Simulation summary

monoclinic CN$_{3}$Nb$_{2}$Ta$_{2}$ (space group No. 8), under uniaxial strain of -2% in the [100] direction | r²SCAN | mean atomic volume: 10.6 Å³ per atom
NbSn (space group R-3m) | optPBE-vdW | mean atomic volume: 20.6 Å³ per atom
Ni2Ge (space group Pnma) | GGA-PBEsol | mean atomic volume: 11.5 Å³ per atom
tetragonal La$_{2}$MoO$_{2}$ (space group No. 139) | GGA-PBEsol | mean atomic volume: 21.3 Å³ per atom
orthorhombic Cu$_{2}$S$_{2}$Se$_{2}$SiZn (space group No. 42), P = 12 GPa | GGA-PBEsol | mean atomic volume: 17.2 Å³ per atom
orthorhombic Co$_{2}$NbRu$_{2}$Zr (space group No. 44) | GGA-PBEsol | mean atomic volume: 14.2 Å³ per atom
hexagonal Bi$_{2}$CoHf$_{3}$Zr$_{3}$ (space group No. 189), (0001)-plane biaxial strain: +1% | PET-MAD-S 1.6 (machine-learned potential) | mean atomic volume: 22.0 Å³ per atom
rhombohedral AsGa$_{2}$In$_{2}$Sb$_{3}$ (space group No. 166), under uniaxial strain of -2.25% in the [0001] direction | r2SCAN+SOC | mean atomic volume: 24.6 Å³ per atom
rhombohedral BrCa$_{4}$HN$_{2}$ (space group No. 166) | r²SCAN | mean atomic volume: 18.2 Å³ per atom
MnPd2PtNi4 (space group P4/mmm) | SevenNet-0 (machine-learned potential) | mean atomic volume: 12.8 Å³ per atom
tetragonal FeLaSi (space group No. 129), (100)-plane biaxial strain: -3% | r²SCAN | mean atomic volume: 19.2 Å³ per atom
cubic MgO$_{6}$Sr$_{2}$U (space group No. 225) | LDA+U | mean atomic volume: 13.4 Å³ per atom
rhombohedral AgCu$_{5}$Ni (space group No. 160) | PET-OMat-S (machine-learned potential) | mean atomic volume: 12.6 Å³ per atom
monoclinic Cu$_{2}$HfTe$_{3}$ (space group No. 12) | BEEF-vdW | mean atomic volume: 25.8 Å³ per atom [expt.: volume = 24.42 Å³/atom (diffraction)]
trigonal AlCu$_{3}$GaHf$_{2}$Ni (space group No. 156) | vdW-DF3-opt2 | mean atomic volume: 14.6 Å³ per atom
monoclinic MnNiO$_{7}$V$_{2}$ (space group No. 5), under uniaxial strain of -4.5% in the [001] direction | HSE (remark: not the ground state; doubtful: it relaxed to a cell whose proportions differ from the given one's by over 8%) | mean atomic volume: 12.2 Å³ per atom